Within WC, the (001) surface of Ni3Al4 (C2/m) (13.7 Å film) is found to have a DOS near EF (about ±0.2 eV) of 0.546 states/eV per atom.

The V_N^0 defect (site 3 of 4) in WNb4CN4 (No. 156) (relative to the pure elements, supercell of 40 atoms) was studied in PBEsol, where its formation energy equals 3.7 eV.

Within LDA (VWN), tetragonal MoSi2(001) (film thickness 7.9 Å) (remark: doubtful: it includes the strain energy of another functional's geometry) is found to have a surface energy of 2.6 J/m².

Within PBE, SiGe(010) (No. 8) (H-capped slab of thickness 7.9 Å) is found to have an electron affinity (EA) of 3.4 eV.

beta-GaInO3(100) (film thickness 6.5 Å) was studied in HSE06@PBE, where its ionization energy equals 8.1 eV.

Within PET-OMAD-S (machine-learned potential), Sr3Cd2InAl6Sb3 (P31m) (remark: doubtful: the cell and its end members may not have kept one structure) is found to have a ΔE_mix vs. P3m1 SrInAl2Sb and P3m1 SrCdAl2Sb of 1.118 meV/atom.

A (010) film of Pt2GeSi (thickness: approx. 12 Å, indexing: ordered cell, substitution: Pb for outermost Ge) was studied in PBEsol, where its nearest-neighbor distance averaged over all atoms equals 2.432 angstrom, its vertical distance between the top and bottom atoms equals 11.35 angstrom and its substituent–host NN distance in the slab equals 2.823 angstrom.

The (100) surface of O'3-NaNiO2 (C2/m) (7.5 Å film) was studied in vdW-DF-cx (remark: doubtful), where its DOS near EF (about ±0.2 eV) equals 0.360 states/eV per atom and its spin polarization P close to the Fermi level equals -51.24 %.

Ga4Sc12CN15 (No. 160) was studied in r2SCAN, where its largest local magnetic moment (spin contribution) equals 0.393 μ_B.

Within r2SCAN, a sheet of GaCrS2Br2 (No. 25) (thickness of 2 layers) (remark: doubtful) is found to have an electron affinity (EA) of 5.4 eV.

AlGaInN3(11-20) (No. 156) (film thickness 9.9 Å) was studied in PBE+D3, where its ionization energy equals 5.3 eV.

Within PBEsol, Fe2Cr(10-10) (No. 164) (film thickness 10.3 Å) is found to have a DOS near EF (about ±0.2 eV) of 1.060 states/eV per atom, a spin polarization P close to the Fermi level of 7.32 % and a largest local magnetic moment (spin contribution) of 2.264 μ_B.

Li substituting for Pb (next to 5 S and 1 Te) in Pb7S5Te2 (P-1) (1 in 14) was studied in PBE (remark: doubtful: it includes the strain energy of another functional's geometry), where its ΔE_sub equals -0.4 eV.

In experiments on bulk PbO (P4/nmm), the band gap is 1.94 eV (300 K, optical absorption). Within r²SCAN+D3(BJ), a sheet of PbO (No. 31) (thickness of 3 layers) (remark: doubtful: the k-points may have missed a band edge, or a crossing of bands) is found to have a calculated energy band gap of 2.3 eV.

TiSiC2 (No. 115) was studied in PBEsol, where its ΔE_mix vs. F-43m SiC and F-43m TiC equals 171.6 meV/atom.

C49 TiSi2(001) (film thickness 8.8 Å) was studied in optB88-vdW (remark: doubtful: it includes the strain energy of another functional's geometry), where its surface energy equals 1.6 J/m².

Within LDA, the (11-20) surface of Mg2CdZnO4 (P3m1) (6.6 Å film) is found to have a calculated min. direct gap of 1.775 eV.

Within optB86b-vdW, the P_Si defect (site 6 of 9) in GeSi3 (No. 156) (P doping level: 2.78%) (remark: doubtful: the moment doesn't fit the electron count, so bands are partly filled on this k-mesh) is found to have a total spin moment ms of the cell of 0.728 μ_B and a largest local magnetic moment (spin contribution) of 0.025 μ_B.

Within PBE, WZ AlAs(11-20) (film thickness 4.0 Å) (remark: doubtful: it includes the strain energy of another functional's geometry) is found to have a surface energy of 0.6 J/m².

Zr4Co4BiSb3 (P-43m) was studied in LDA (remark: doubtful: it includes the strain energy of another functional's geometry), where its ΔE_mix vs. F-43m ZrCoBi and F-43m ZrCoSb equals 2.357 meV/atom.

Ca2P(11-20) (No. 166) (film thickness 14.6 Å) was studied in r2SCAN, where its DOS near EF (about ±0.2 eV) equals 0.426 states/eV per atom.

hexagonal NbSi2(0001) (film thickness 10.9 Å) was studied in PBEsol, where its DOS near EF (about ±0.2 eV) equals 0.753 states/eV per atom.

The Fe_Zn defect (site 4 of 4) in Zn2MgO3 (No. 156) (Fe doping level: 25%) was studied in r2SCAN (remark: doubtful: the moment doesn't fit the electron count, so bands are partly filled on this k-mesh), where its total spin moment ms of the cell equals 4.181 μ_B and its largest local magnetic moment (spin contribution) equals 3.735 μ_B.

Within PBE, the V_Li^0 defect in TiLiO2 (No. 141) (32 atoms/cell) is found to have a DOS near EF (about ±0.4 eV) of 0.358 states/eV per atom.

A sheet of BiSbI5Br was studied in MACE-MPA-0 (machine-learned potential), where its formation energy equals -0.7 eV/atom.

AlInS3 (No. 155) was studied in PET-OMAD-S (machine-learned potential), where its K0 equals 89 GPa.

The V_Si^0 defect (site 1 of 5) in SnSi5C6 (No. 156) (36 atoms/cell) was studied in AM05 (remark: doubtful: the moment doesn't fit the electron count, so bands are partly filled on this k-mesh), where its total spin moment ms of the cell equals 1.514 μ_B and its largest local magnetic moment (spin contribution) equals 0.269 μ_B.

Cu2Co(111) (No. 225) (film thickness 16.0 Å) was studied in PBE (remark: doubtful: the cells may differ in a second way, such as a distortion that only some of them made, so their differences needn't come from the stated change), where its magnetic moment equals 0.6 Bohr magnetons per atom.

Experiment gives Al3Ta (I4/mmm) a volume of 15.75 Å³/atom (293 K, diffraction). D022 Al3Ta was studied in PET-MAD-S 1.6 (machine-learned potential), where its V/N equals 16 Å³/atom.

The Nb_Mo defect (next to 8 Al and 4 Mo) in Al5Mo3 (No. 47) (Nb doping level: 16.7%) was studied in PBEsol, where its cell length a equals 3.585 angstrom, its cell length b equals 4.160 angstrom, its c-axis lattice parameter equals 8.090 angstrom, its average distance from the impurity site to the 12 nearest atoms equals 2.814 angstrom and its relative change in mean atomic volume equals 1.244 %.

As measured, ZnS (P63mc) has a = 3.823, c = 6.256 Å (wurtzite) and a density of 4.09 g/cm³ (wurtzite 2H, X-ray density). wurtzite ZnS (No. 186) was studied in PBE, where its cell length a equals 3.846 angstrom, its c-axis lattice parameter equals 6.307 angstrom, its mass density equals 4.006 g/cm^3, its nearest-neighbor distance averaged over all atoms equals 2.357 angstrom and its Zn–neighbour distance averaged over the 4 closest atoms equals 2.358 angstrom.

When bulk In3Y (L1_2, Pm-3m) is measured, the band gap is 0 eV (a metal, no gap). Within r2SCAN, AuCu3-type In3Y(111) (film thickness 5.3 Å) is found to have a calculated energy band gap of 0.0 eV.